Task: estimate the PBE result for ordered K<sub>3</sub>Ta<sub>0.5</sub>Nb<sub>0.5</sub>O<sub>8</sub> (space group C2, monoclinic).
Answer: lattice parameter a 10.63 angstrom, b-axis lattice constant 6.900 angstrom, c lattice constant 10.62 angstrom, crystallographic density D<sub>x</sub> 3.300 g/cm3, mean nearest-neighbour distance 1.862 angstrom and conventional unit-cell parameter β 99.01 deg

Task: estimate the PBE result for KLuAg<sub>8</sub>Sb<sub>4</sub> (space group C2/m, monoclinic).
Answer: lattice parameter a 16.88 angstrom, b-axis lattice constant 4.596 angstrom, c lattice constant 8.564 angstrom, crystallographic density D<sub>x</sub> 8.120 g/cm3, mean nearest-neighbour distance 2.896 angstrom and conventional unit-cell parameter β 105.6 deg

Task: estimate the PBEsol result for wurtzite ZnO (space group P63mc) (-1.5% uniaxial strain along [0001]).
Answer: lattice parameter a 3.248 angstrom, c lattice constant 5.139 angstrom, crystallographic density D<sub>x</sub> 5.755 g/cm3, mean nearest-neighbour distance 1.967 angstrom, d<sub>min</sub>(Zn–first shell) 1.967 angstrom and longest Zn bond length in the first coordination shell 1.975 angstrom
Experiment gives unstrained ZnO (P63mc) a = 3.252, c = 5.203 Å. Experiment gives unstrained ZnO (zincite, P63mc) a density of 5.606 g/cm³.

Q: What does LDA give for Ti<sub>6</sub>InPb (space group P-6m2, hexagonal) (under biaxial strain of -2% in the (11-20) plane)?
A: The lattice parameter a is 5.741 angstrom, the c lattice constant is 4.599 angstrom, the crystallographic density D<sub>x</sub> is 7.543 g/cm3, the mean nearest-neighbour distance is 2.792 angstrom, the d<sub>min</sub>(In–first shell) is 2.847 angstrom and the longest In bond length in the first coordination shell is 2.970 angstrom.

Q: What does PBEsol give for ordered Sc<sub>0.5</sub>In<sub>0.5</sub>N (space group C2/m, monoclinic) (under biaxial strain of +1% in the (001) plane)?
A: The lattice parameter a is 14.25 angstrom, the b-axis lattice constant is 3.280 angstrom, the c lattice constant is 6.372 angstrom, the crystallographic density D<sub>x</sub> is 6.468 g/cm3, the mean nearest-neighbour distance is 2.258 angstrom and the d<sub>min</sub>(In–first shell) is 2.300 angstrom.

Task: estimate the r2SCAN result for ordered Mg<sub>0.25</sub>Cd<sub>0.5</sub>Zn<sub>0.25</sub>Te (space group Pm, monoclinic) (under 3 GPa).
Answer: lattice parameter a 7.704 angstrom, b-axis lattice constant 4.442 angstrom, c lattice constant 7.721 angstrom, crystallographic density D<sub>x</sub> 5.500 g/cm3, mean nearest-neighbour distance 2.681 angstrom and d<sub>min</sub>(Zn–first shell) 2.617 angstrom

Q: What does PBE give for GeSb2Te4 (space group I-4m2) (at 1 GPa)?
A: The lattice parameter a is 6.061 angstrom, the c lattice constant is 11.97 angstrom, the crystallographic density D<sub>x</sub> is 6.243 g/cm3, the mean nearest-neighbour distance is 2.993 angstrom, the d<sub>min</sub>(Sb–first shell) is 3.031 angstrom and the longest Sb bond length in the first coordination shell is 3.057 angstrom.
Experiment gives GeSb2Te4 (stable, layered, R-3m) at ambient pressure a density of 6.467 g/cm³ (calculated from lattice parameters).

Task: estimate the PBEsol result for TaCoAl2 (space group Fmmm) (-0.8% uniaxial strain along [010]).
Answer: lattice parameter a 5.344 angstrom, b-axis lattice constant 5.325 angstrom, c lattice constant 8.040 angstrom, crystallographic density D<sub>x</sub> 8.531 g/cm3, mean nearest-neighbour distance 2.663 angstrom and d<sub>min</sub>(Al–first shell) 2.663 angstrom

Task: estimate the r2SCAN result for Si<sub>4</sub>CSn<sub>3</sub> (space group Pm, monoclinic) (uniaxial strain ε = +1% along [010]).
Answer: lattice parameter a 5.634 angstrom, b-axis lattice constant 3.908 angstrom, c lattice constant 8.021 angstrom, crystallographic density D<sub>x</sub> 4.518 g/cm3, mean nearest-neighbour distance 2.242 angstrom and d<sub>min</sub>(Sn–first shell) 2.273 angstrom

Task: estimate the PBE result for ordered MgSn<sub>0.5</sub>Ge<sub>0.5</sub>O<sub>3</sub> (space group R3, rhombohedral).
Answer: lattice parameter a 5.180 angstrom, c lattice constant 14.02 angstrom, crystallographic density D<sub>x</sub> 5.137 g/cm3, mean nearest-neighbour distance 1.978 angstrom, d<sub>min</sub>(Mg–first shell) 2.035 angstrom and longest Mg bond length in the first coordination shell 2.242 angstrom

Q: What does PBEsol give for Sn4S5Se3 (space group Cm) (-0.8% biaxial strain in the (001) plane)?
A: The lattice parameter a is 12.74 angstrom, the b-axis lattice constant is 7.362 angstrom, the c lattice constant is 7.471 angstrom, the crystallographic density D<sub>x</sub> is 5.020 g/cm3, the mean nearest-neighbour distance is 2.602 angstrom and the d<sub>min</sub>(Sn–first shell) is 2.563 angstrom.

Q: What does PBE give for Mo<sub>2</sub>Ni<sub>6</sub>P<sub>3</sub> (space group Pmmn, orthorhombic)?
A: The lattice parameter a is 3.526 angstrom, the b-axis lattice constant is 12.89 angstrom and the c lattice constant is 5.674 angstrom.

Task: estimate the PBEsol result for Pd<sub>2</sub>Sn (space group P6<sub>3</sub>/mmc, hexagonal) (under 10 GPa).
Answer: lattice parameter a 4.431 angstrom, c lattice constant 5.497 angstrom, crystallographic density D<sub>x</sub> 11.78 g/cm3, mean nearest-neighbour distance 2.622 angstrom and Pd-site bond distance averaged over the first neighbor shell 2.838 angstrom
In the lab, Pd2Sn (paolovite, Pnma) at ambient pressure shows a density of 11.08 g/cm³ (calculated from cell, X-ray).

Q: What does LDA give for FeAsS (space group P21/c) (-1% biaxial strain in the (100) plane)?
A: The lattice parameter a is 5.641 angstrom, the b-axis lattice constant is 5.504 angstrom, the c lattice constant is 5.597 angstrom, the crystallographic density D<sub>x</sub> is 6.713 g/cm3, the mean nearest-neighbour distance is 2.201 angstrom and the d<sub>min</sub>(As–first shell) is 2.313 angstrom.
Measurements on FeAsS (P21/c) find a = 5.761, b = 5.684, c = 5.767 Å (single crystal, 298 K, single-crystal X-ray diffraction, on the paper's own axes). Measurements on unstrained FeAsS (arsenopyrite, P21/c) find a density of 6 g/cm³.

Task: estimate the PBE result for ZnNi2O4 (space group Fd-3m).
Answer: lattice parameter a 8.281 angstrom, crystallographic density D<sub>x</sub> 5.772 g/cm3, mean nearest-neighbour distance 1.968 angstrom, d<sub>min</sub>(O–first shell) 1.964 angstrom and longest O bond length in the first coordination shell 1.988 angstrom

Q: What does PBEsol give for CuPt-ordered In<sub>0.5</sub>Ga<sub>0.5</sub>As (uniaxial strain ε = +1% along [0001])?
A: The lattice parameter a is 4.151 angstrom, the c lattice constant is 20.65 angstrom, the crystallographic density D<sub>x</sub> is 5.405 g/cm3, the mean nearest-neighbour distance is 2.514 angstrom, the d<sub>min</sub>(In–first shell) is 2.591 angstrom and the longest In bond length in the first coordination shell is 2.645 angstrom.

Q: What does PBE give for LuMn<sub>4</sub>As<sub>2</sub> (space group P4<sub>2</sub>/mnm, tetragonal)?
A: The lattice parameter a is 7.241 angstrom and the c lattice constant is 3.820 angstrom.

Q: What does PBEsol give for Ti<sub>2</sub>NiAl<sub>5</sub> (space group P2, monoclinic) (under 16 GPa)?
A: The lattice parameter a is 4.531 angstrom, the b-axis lattice constant is 5.366 angstrom, the c lattice constant is 4.620 angstrom, the crystallographic density D<sub>x</sub> is 4.473 g/cm3, the mean nearest-neighbour distance is 2.570 angstrom and the d<sub>min</sub>(Ti–first shell) is 2.539 angstrom.

Task: estimate the r2SCAN result for rhombohedral perovskite LaAlO<sub>3</sub> (under 2 GPa).
Answer: lattice parameter a 5.346 angstrom, c lattice constant 13.06 angstrom, crystallographic density D<sub>x</sub> 6.593 g/cm3, mean nearest-neighbour distance 2.020 angstrom and average nearest-neighbor distance at the 6-coordinate Al site 1.894 angstrom
As measured, LaAlO3 (pseudo-cubic perovskite, R-3c) at ambient pressure has a = 3.79 Å (single crystal, pseudo-cubic lattice parameter). As measured, LaAlO3 (rhombohedral perovskite, R-3c) at ambient pressure has a density of 6.51 g/cm³.

Task: estimate the PBE result for chalcopyrite CuAlS<sub>2</sub> (uniaxial strain ε = +1% along [001]).
Answer: lattice parameter a 5.328 angstrom, c lattice constant 10.68 angstrom, crystallographic density D<sub>x</sub> 3.389 g/cm3, mean nearest-neighbour distance 2.298 angstrom, d<sub>min</sub>(Al–first shell) 2.287 angstrom and longest Al bond length in the first coordination shell 2.287 angstrom
In experiments on unstrained CuAlS2 (I-42d), a = 5.323 Å. In experiments on unstrained CuAlS2 (chalcopyrite, I-42d), the density is 3.47 g/cm³.

Task: estimate the PBEsol result for ordered InP<sub>0.4</sub>As<sub>0.6</sub> (space group R3m, rhombohedral) (under biaxial strain of +1.5% in the (11-20) plane).
Answer: lattice parameter a 4.285 angstrom, c lattice constant 52.77 angstrom, crystallographic density D<sub>x</sub> 5.176 g/cm3, mean nearest-neighbour distance 2.598 angstrom, d<sub>min</sub>(P–first shell) 2.573 angstrom and longest P bond length in the first coordination shell 2.606 angstrom

Q: What does r2SCAN give for Nb<sub>2</sub>CuAl (space group Pmmm, orthorhombic) (under biaxial strain of -0.5% in the (001) plane)?
A: The lattice parameter a is 2.816 angstrom, the b-axis lattice constant is 3.998 angstrom, the c lattice constant is 5.563 angstrom, the crystallographic density D<sub>x</sub> is 7.327 g/cm3, the mean nearest-neighbour distance is 2.757 angstrom and the d<sub>min</sub>(Al–first shell) is 2.781 angstrom.

Q: What does PBE give for Ni<sub>6</sub>MnO<sub>8</sub> (space group R-3m, rhombohedral) (under biaxial strain of +1% in the (0001) plane)?
A: The lattice parameter a is 5.983 angstrom, the c lattice constant is 14.19 angstrom, the crystallographic density D<sub>x</sub> is 6.059 g/cm3, the mean nearest-neighbour distance is 2.011 angstrom, the d<sub>min</sub>(Ni–first shell) is 2.085 angstrom and the longest Ni bond length in the first coordination shell is 2.105 angstrom.

Task: estimate the PBE result for Hf<sub>2</sub>Ti<sub>3</sub>CN<sub>4</sub> (space group R3m, rhombohedral).
Answer: lattice parameter a 3.117 angstrom, c lattice constant 37.83 angstrom, crystallographic density D<sub>x</sub> 8.896 g/cm3, mean nearest-neighbour distance 2.182 angstrom, d<sub>min</sub>(C–first shell) 2.168 angstrom and longest C bond length in the first coordination shell 2.233 angstrom